Simulation summary

According to DFT-PBEsol, W3Mo2 [Fmmm] (-2.4% biaxial strain in the (100) plane) has a first-shell Mo bond distance (max.) of 2.700 Å and a relative change in the (100) interplanar spacing of 1.934 %.
At the DFT-r2SCAN level, cubic perovskite CsGeBr3 shows a cell volume per atom of 34.3 Å³ per atom.
According to SevenNet-l3i5 (machine-learned potential), CuCoP [P-62m] (remark: doubtful: it relaxed to a cell whose proportions differ from the given one's by over 8%) has an E_f of -0.11 eV/atom.
At the GLLB-SC level, NaScHf2O6 [I-42m] (at 8 GPa) (remark: doubtful) shows an effective mass of electrons of 4.41 m_e.
At the DFT-PBE level, LiCdCoF6 [P-31c] (spins alternating (0001) planes) shows a cell volume per atom of 12.5 Å³ per atom.
According to SevenNet-l3i5 (machine-learned potential), pre-perovskite PbTiO3 [I4/m] (+3.6% biaxial strain in the (001) plane) has an energy relative to the unstrained structure of 7.520 meV per atom and an average in-plane normal stress (+ tensile, − compressive) of 1.938 GPa.
At the rSCAN level, Nb4AsP3 [Cm] (remark: doubtful: it includes the strain energy of another functional's geometry) shows a configurational energy (Pmm2 ordering taken as zero) of 4.466 meV per atom.
At the GW (G0W0@PBE) level, fluorite CdF2 (at 4 GPa) shows a theoretical Eg (direct) of 6.263 eV. In experiments on CdF2 (Fm-3m) at ambient pressure, the smallest direct gap is 8.4 eV.
At the DFT-r2SCAN level, Nb2MoRu9 [P4/mmm] (-1.5% biaxial strain in the (110) plane) shows a density of states within about 0.4 eV of the Fermi energy of 0.966 states/eV per atom, an energy relative to the unstrained structure of 13.35 meV per atom and an average in-plane normal stress (+ tensile, − compressive) of -9.635 GPa.
According to GW (G0W0@PBE), ZrO2 [P42/nmc] (+3% biaxial strain in the (001) plane) has a theoretical Eg (direct) of 4.958 eV. In the lab, ZrO2 (tetragonal, P42/nmc) shows a smallest direct gap of 5.87 eV (film, nanostructure, 5 nm layers in Al2O3 nanolaminate, Al2O3 absorption subtracted, optical transmission and reflection).
At the PET-MAD-S 1.6 (machine-learned potential) level, Ta3WMo4N4 [P4mm] shows a frequency of the lowest Γ-point optical mode (negative values denote imaginary frequencies) of 57.87 cm^-1.
According to PBE+D3(BJ), Li2ClF [P4/mmm] (+3% uniaxial strain along [100]) (remark: doubtful; without LO-TO splitting) has a highest-frequency Γ mode without LO–TO splitting of 543 cm^-1.
At the DFT-r2SCAN level, Be2ZnF6 [C222] (+2.4% biaxial strain in the (001) plane, other dimensions held) shows an effective mass of electrons of 0.79 m_e.
According to DFT (LDA), Sb2Se2Te [R-3m] (+3% biaxial strain in the (0001) plane) has an energy relative to the unstrained structure of 12.17 meV per atom and an average in-plane normal stress (+ tensile, − compressive) of 2.319 GPa.
At the DFT-PBE level, Mg2ZnSTe2 [P3m1] shows a harmonic mean of the directional hole effective masses of 0.366 m_e, an isotropic shear modulus μ (Hill approximation) of 13.27 GPa, a Young's modulus (Voigt–Reuss–Hill average) of 35.78 GPa, a single-crystal elastic constant C11 of 55.47 GPa and a single-crystal elastic constant C12 of 29.60 GPa.
At the PBEsol0 level, YSi2VO8 [I-4m2] (on the lattice of InSi2VO8) shows a theoretical Eg (direct) of 3.031 eV.
According to DFT (LDA), ZrGeTe [P4/nmm] has a single-crystal elastic constant C11 of 181.2 GPa, a single-crystal elastic constant C12 of 63.76 GPa, a single-crystal elastic constant C13 of 81.02 GPa, a single-crystal elastic constant C33 of 49.04 GPa and a single-crystal elastic constant C44 of 77.76 GPa.
According to r2SCAN+rVV10, PtNiAl [P3m1] (remark: doubtful: it includes the strain energy of another functional's geometry) has an E_f of -0.43 eV/atom.
According to DFT-PBEsol, ScY2Al2N5 [C2/m] has a theoretical Eg (direct) of 1.442 eV.
At the DFT-r2SCAN level, CdMn2O4 [Fddd] shows a highest spin magnetic moment among all atomic sites of 3.730 μB.
According to DFT (LDA), Ti3Al [Fm-3m] has a cell volume per atom of 15.6 Å³ per atom. When Ti3Al (P63/mmc) is measured, the volume is 16.72 Å³/atom (300 K, diffraction).
At the AM05 level, Ga3AlAs4 [P3m1] (+1.5% biaxial strain in the (0001) plane) shows a theoretical band gap Eg of 0.49 eV. When Ga0.75Al0.25As (alloy, F-43m) is measured, the band gap is 1.81 eV (film, 300 K, direct, reflectivity).
At the revPBE level, WCrO6 [P4/mmm] shows a single-crystal elastic constant C33 of 522.1 GPa, a single-crystal elastic constant C44 of 66.71 GPa, a ν (Hill average) of 0.274, a speed of sound (longitudinal, polycrystalline) of 8.312 km/s, a speed of sound (shear waves, polycrystal) of 4.637 km/s and a Debye characteristic temperature from elastic data of 650.5 K.
According to DFT-PBEsol, WSe3 [C2/m] has a theoretical band gap Eg of 0.00 eV.
At the DFT-r2SCAN level, Cd8Se3Te5 [Pm] (Pm order with 54% unlike pairs) shows a mass per unit volume of 5.617 g cm⁻³, a mean nearest-neighbor separation of 2.732 Å, an a-axis lattice constant of 7.832 Å, a b-axis length of 4.532 Å, a lattice constant c of 15.01 Å and a lattice parameter β (conventional cell) of 100.2 deg.
According to DFT-PBE, KTiHf2O6 [Fm-3m] has a frequency of the lowest Γ-point optical mode (negative values denote imaginary frequencies) of -314.0 cm^-1.
According to PBE+D3(BJ), AuAlNCl [R3m] (on the lattice of AgAlNCl) has a density of states within about 0.2 eV of the Fermi energy of 0.521 states/eV per atom.
At the SevenNet-l3i5 (machine-learned potential) level, Co9Pt2Pd [P4/mmm] shows a single-crystal elastic constant C44 of 125.9 GPa.
At the DFT-PBEsol level, W5Ge3 [P63/mcm] (+1.5% biaxial strain in the (0001) plane) shows a density of states within about 0.4 eV of the Fermi energy of 0.715 states/eV per atom, an energy relative to the unstrained structure of 10.21 meV per atom and an average in-plane normal stress (+ tensile, − compressive) of 6.739 GPa.
According to DFT-PBEsol, ZnB2CSi [Pmn21] has a first-shell Si bond distance (max.) of 2.103 Å.
According to PET-OMat-S (machine-learned potential), NaVP2S7 [C2] has a frequency of the lowest Γ-point optical mode (negative values denote imaginary frequencies) of 45.58 cm^-1.
According to DFT-PBEsol, Ni3In2S2 [R-3m] (+1.5% uniaxial strain along [0001]) has a density of states within about 0.2 eV of the Fermi energy of 0.518 states/eV per atom.